Compound	Symmetry	Case	Functional	Remark	Result	measured
Hg4SeTe2S	Aem2	-2.25% biaxial strain in the (001) plane	GGA-PBEsol	-	maximum distance from Te to its first-shell neighbors 2.810 angstrom; lattice strain perpendicular to the (001) planes 3.249 %	-
BaAlSiH	P3m1	-1% biaxial strain in the (0001) plane	GGA-PBE	without LO-TO splitting	highest phonon wavenumber at q = 0 (without LO–TO splitting) 1241 cm⁻¹	-
L12 Ni3Ge	-	-	BLYP	doubtful	N(E) within ~0.2 eV of EF 0.491 states/eV per atom	-
InGaTe2	I4cm	-	vdW-DF-cx	doubtful: it includes the strain energy of another functional's geometry	total-energy difference E − E_P3m1 -20.85 meV atom⁻¹	-
BaBF4I	F-43m	-	GGA-PBE	doubtful: the cell is unstable against strain in DFT	elastic constant C11 11.20 GPa; elastic constant C12 28.64 GPa; elastic constant C44 -46.26 GPa	-
rock-salt TiN	Fm-3m	+2.25% biaxial strain in the (001) plane	optB88-vdW	without LO-TO splitting	highest phonon wavenumber at q = 0 (without LO–TO splitting) 530 cm⁻¹	-
Cu2InGaO4	P2/m	-	GGA-PBEsol	-	cell volume per atom 12 Å^3/atom	-
WCo7	Pmm2	-	GGA-PBE	-	calculated VBM–CBM gap 0.0 eV	-
wurtzite LiF	-	+1% biaxial strain in the (0001) plane	GGA-PBEsol	-	cell volume per atom 10 Å^3/atom	unstrained LiF (Fm-3m): volume 8.17 Å³/atom (diffraction)
RuFeS4	P2/m	+1% biaxial strain in the (010) plane	GGA-PBEsol	without LO-TO splitting	highest phonon wavenumber at q = 0 (without LO–TO splitting) 467 cm⁻¹	-
Ag4SbAs	P4mm	-	PET-MAD-S 1.6 (machine-learned potential)	-	minimum optical phonon frequency ω_min at the Γ point (imaginary modes negative) 37.35 cm⁻¹	-
TiAsCl	P3m1	+0.5% biaxial strain in the (0001) plane	LDA	-	cell volume per atom 20 Å^3/atom	-
Mn	Fm-3m	-	LDA	doubtful	N(E) within ~0.2 eV of EF 1.418 states/eV per atom; avg. Fermi velocity vF 4.275 10⁵ m/s; GH 139.9 GPa; Young's modulus (Voigt–Reuss–Hill average) 368.2 GPa; elastic constant C11 453.4 GPa; elastic constant C12 272.7 GPa	Mn (I-43m): shear modulus 77 GPa, Young's modulus 201 GPa (293 K)
GeTiO4	F-43m	-	r²SCAN	-	VRH Poisson's ratio 0.405; polycrystalline P-wave velocity 7.963 km/s; transverse elastic wave velocity in the polycrystal 3.187 km/s; ΘD (elastic) 378.2 K	-
Li4NH	I41/a	+2% biaxial strain in the (100) plane, other dimensions held	PBE0@PBE	-	calculated minimum direct band gap 4.088 eV	-
Li2AgAl	Fm-3m	-	GGA-PBE	-	compression modulus 44 GPa	-
Cd2SeSO8	Amm2	-0.8% biaxial strain in the (001) plane	GGA-PBE	-	cell volume per atom 14 Å^3/atom	-
IrCo3GeSi3	R3	at 5 GPa	GGA-PBEsol	-	a 6.332 angstrom; unit cell dimension c 7.870 angstrom; ρ_calc 9.586 g cm⁻³; mean NN distance 2.335 angstrom; d_min(Co–first shell) 2.324 angstrom; maximum distance from Co to its first-shell neighbors 2.801 angstrom	-
TaSe2	-	freestanding sheet, +1% uniaxial strain in its plane, at right angles to a shortest lattice vector	PW91	-	N(E) within ~0.2 eV of EF 0.798 states/eV per atom	-
BiMnTe3	C2/m	-	optB88-vdW	-	N(E) within ~0.2 eV of EF 0.228 states/eV per atom; largest local magnetic moment (spin contribution) 3.381 μ_B	-
Sn2Pb5Si	P3m1	-	PET-MAD-S 1.6 (machine-learned potential)	-	minimum optical phonon frequency ω_min at the Γ point (imaginary modes negative) 18.35 cm⁻¹	-
GeSiC2	P3m1	+2% biaxial strain in the (0001) plane	r²SCAN	-	energy relative to the unstrained structure 15.01 meV atom⁻¹; direction-averaged in-plane stress σip (positive for tension) 10.39 GPa	-
AlTaO4	Pbcn	-2% uniaxial strain along [010]	HSE06@PBE	-	calculated VBM–CBM gap 5.3 eV	-
Cd3PbSe4	Pm-3m	-	GGA-PBE	-	formation energy -0.5 eV per atom	-